Calculated properties

According to GFN1-xTB (tight binding), ordered InP₀.₂₅As₀.₇₅ (space group P3m1, trigonal) (remark: without LO-TO splitting) has a highest zone-center phonon of 335 cm⁻¹. According to hybrid DFT (HSE06), SrCaPt₃Zn (space group R3m, rhombohedral) (at a pressure of 10 GPa) has a lowest optical phonon at the zone centre (negative if imaginary) of 86.11 cm⁻¹. According to DFT (r2SCAN), TaNbCo₂Si₂ (space group P-4m2, tetragonal) ((001) in-plane biaxial strain of -1.5%) has a lowest optical phonon at the zone centre (negative if imaginary) of 150.7 cm⁻¹, a mean electronic relative permittivity of 19.11 and a long-wavelength refractive index (mean over directions) of 4.372. At the BEEF-vdW level, In₂S₂Se (space group Imm2, orthorhombic) (remark: without LO-TO splitting) shows a highest zone-center phonon of 278 cm⁻¹. At the DFT (r2SCAN) level, NbW3 (space group Immm) (at 8 GPa) shows a volume of 16 Å³ per atom. According to optB88-vdW, ordered Hf₀.₂Zr₀.₈Se₂ (space group P-3m1, trigonal) has an electron effective mass of 0.50 electron masses. At the DFT (r2SCAN) level, ordered Sc₀.₇₅Al₀.₂₅N (space group R-3m, rhombohedral) (+2% equibiaxial strain in (0001), other strain components zero) shows a calculated band gap of 0.6 eV. According to hybrid DFT (HSE06), K3RbCl4 (space group Cmmm) has a calculated band gap of 6.4 eV. At the PET-OMat-S (machine-learned potential) level, Cu2HgGeS2Te2 (space group C2) (+1% biaxial strain in the (010) plane) shows a volume of 25 Å³ per atom. At the hybrid DFT (HSE06) level, SnFBr (space group C2/m, monoclinic) (at a pressure of 2 GPa) shows a calculated smallest direct gap of 2.902 eV. At the DFT (PBEsol) level, CaPN (space group P21/m) shows a bulk modulus of 77 GPa. At the MS2 level, A15 Ti₃Pt ((111) in-plane biaxial strain of +1%) shows a density of states within about 0.2 eV of the Fermi level of 1.217 states/eV per atom. According to PET-OMat-S (machine-learned potential), VGeAs (space group I4mm) (on the lattice of NbGeAs) has a lowest optical phonon at the zone centre (negative if imaginary) of 123.2 cm⁻¹. At the DFT (PBEsol) level, Cs₂SeF₂Cl₄ (space group I4/mmm, tetragonal) ([110] axis strained uniaxially by +2.25%) shows a calculated smallest direct gap of 2.904 eV. According to DFT (PBEsol), YIn3Sc4Te4 (space group I4mm) has a formation energy of -0.5 eV per atom. According to rVV10, BiSF (space group P3m1, trigonal) has a volume of 21 Å³ per atom. At the PET-MAD-S 1.6 (machine-learned potential) level, Al₂Se₅ (space group I4/m, tetragonal) shows a volume of 25 Å³ per atom. According to MS-B86bl, SrMg₂SbBi (space group P3m1, trigonal) has a formation energy of -0.7 eV per atom. At the WC level, WZ AlAs shows a volume of 23 Å³ per atom. When AlAs (F-43m) is measured, the volume is 22.67 Å³/atom (diffraction). At the r²SCAN+D3(BJ) level, Hf2Se4I3Br (space group P1) shows an electron effective mass of 0.73 electron masses. According to DFT (r2SCAN), K₂MgSiS₄ (space group I-42m, tetragonal) has a static dielectric constant of 7. At the hybrid DFT (HSE06) level, Rb₂SrSnTe₄ (space group I-42m, tetragonal) shows a lattice constant a of 8.923 Å, a lattice constant c of 8.076 Å, a density of 4.585 g/cm³ and a mean distance to the nearest neighbour of 3.063 Å. At the hybrid DFT (HSE06) level, CrFeCoPb (space group F-43m, cubic) (remark: doubtful: it includes the strain energy of another functional's geometry) shows a formation energy of 0.4 eV per atom. At the DFT (r2SCAN) level, TiW₂ (space group Fd-3m, cubic) shows a phonon-limited resistivity at 300 K of 11 μΩ cm.